Calculated properties

Calculations on a neutral S vacancy in Zr2S3 (P-31c) (40-atom cell) with MS0 yield a DOS within ~0.4 eV of EF of 0.435 states/eV per atom.

With MGGAC, we obtain for Ge_{O} (site 2 of 3) in Nb2BaO6 (Pbam, orthorhombic) (on 1 of 24 sublattice sites) a theoretical largest Eg near the Fermi energy of 2.005 eV and a theoretical E_LUMO − E_HOMO of 1.034 eV. As measured, undoped Nb2BaO6 (C2221) has a band gap of 3.84 eV (powder, diffuse reflectance).